DFT results

HfTiZr2S2Se6 [P1] by rVV10 => frequency of the highest optical mode at Γ in the computed cell 299.1 1/cm, mixing enthalpy with respect to Cm HfZrSSe$_3$ and Cm TiZrSSe$_3$ 3.465 meV per atom
AlMoTa2N2 [No. 129] by PET-MAD-S 1.6 (machine-learned potential) => average volume per atom 12.2 Å³/atom
Fe3CoMn2 [P4/mmm], at 10 GPa by BEEF-vdW (remark: doubtful) => electronic density of states near the Fermi level (within about 0.2 eV) 1.132 states/eV per atom, spin polarization near E$_F$ -20.31 %, maximum site-projected spin moment 1.934 μB
FrRuF6 [R-3] by r²SCAN+rVV10 => total magnetic moment per atom 0.38 Bohr magnetons per atom
Th2NAsO [P3m1] by DFT (PBEsol) (remark: doubtful) => average electronic part of the relative permittivity 10.05, zero-frequency electronic refractive index (directional average) 3.171
AlIn$_3$As$_2$Sb$_2$ [Cmm2, orthorhombic], -0.5% uniaxial strain along [010] by r2SCAN meta-GGA => average volume per atom 30.1 Å³/atom
NaHS [P2$_1$/m, monoclinic] by HSE06+BSE => index of refraction n at a wavelength of 589 nm accounting for electron-hole attraction 2.071
Au$_2$Sc$_2$Sr$_3$O$_5$Se$_2$ [I4/mmm, tetragonal] by DFT-LDA => electron effective mass 0.25 m₀
TiTa$_2$N$_3$ [Amm2, orthorhombic] by optB86b-vdW => average volume per atom 10.5 Å³/atom
SnBaO$_3$ [R$\bar{3}$c, rhombohedral] by DFT (PBEsol) => length of lattice vector a 5.832 angstrom, lattice constant c 14.27 angstrom, density 7.208 g cm⁻³, ⟨d$_{NN}$⟩ 2.215 angstrom, average distance between Sn and its 6 nearest neighbours 2.063 angstrom; vs lab value: SnBaO3 (Pm-3m): density 7.24 g/cm³
Ra$_2$Rb$_2$SO$_2$ [C2/m, monoclinic] by HSE06 hybrid DFT => average distance between O and its 6 nearest neighbours 2.834 angstrom, average distance between S and its 6 nearest neighbours 3.279 angstrom
Dy$_2$AsO$_2$ [I4/mmm, tetragonal] by SevenNet-l3i5 (machine-learned potential) => Hill shear modulus 27.64 GPa, aggregate Young's modulus Y (VRH) 73.25 GPa, elastic modulus C$_{11}$ 150.1 GPa, elastic modulus C$_{12}$ 86.00 GPa, elastic modulus C$_{13}$ 15.67 GPa, elastic modulus C$_{33}$ 118.9 GPa
MgCl2 [I-42d] by N12 (remark: doubtful: it relaxed to a cell whose proportions differ from the given one's by over 8%) => average volume per atom 36.8 Å³/atom; vs lab value: MgCl2 (P-3m1): volume 22.68 Å³/atom (diffraction)
RuWV$_4$ [Cmmm, orthorhombic] by DFT (PBEsol) => lowest zone-centre optic mode frequency (negative when imaginary) 180.9 1/cm
Hg$_3$As$_2$I$_2$ [C2/m, monoclinic], at 1 GPa by vdW-DF2 => average volume per atom 35.6 Å³/atom
In$_2$PAs [P2$_1$/m, monoclinic] by r2SCAN meta-GGA => v$_L$ (polycrystal) 4.379 km/s, transverse elastic wave velocity in the polycrystal 2.467 km/s, θ$_D$ from the mean sound velocity 271.0 K
Sr$_3$BaNa$_4$As$_4$ [P$\bar{4}$3m, cubic] by DFT (PBEsol) => formation energy -0.83 eV/atom
Ti$_2$Hf$_2$C [P$\bar{3}$m1, trigonal], on the lattice of Hf2Ti2O by r2SCAN meta-GGA => electronic density of states near the Fermi level (within about 0.2 eV) 0.619 states/eV per atom
Sn$_2$S$_3$Te [Pmn2$_1$, orthorhombic] by HSE06+D3(BJ) => formation energy -0.45 eV/atom
Ga$_2$NiRhCa [I$\bar{4}$m2, tetragonal] by SevenNet-l3i5 (machine-learned potential) => average volume per atom 18.0 Å³/atom
Ga$_3$InTe$_2$Se$_2$ [R3m, rhombohedral], +1% biaxial strain in the (0001) plane by PET-OMat-S+D3(BJ) (machine-learned potential) (remark: without LO-TO splitting) => top zone-centre optical mode 276 1/cm
MoNb$_4$ [I4/m, tetragonal], -1% biaxial strain in the (001) plane by r2SCAN meta-GGA (remark: without LO-TO splitting) => top zone-centre optical mode 222 1/cm
Ag2TeI6 [R-3] by r²SCAN+D3(BJ) => average volume per atom 35.7 Å³/atom
HgZn7S6Te2 [P3m1], +3% biaxial strain in the (0001) plane by HSE06 hybrid DFT => calculated minimum direct band gap 1.084 eV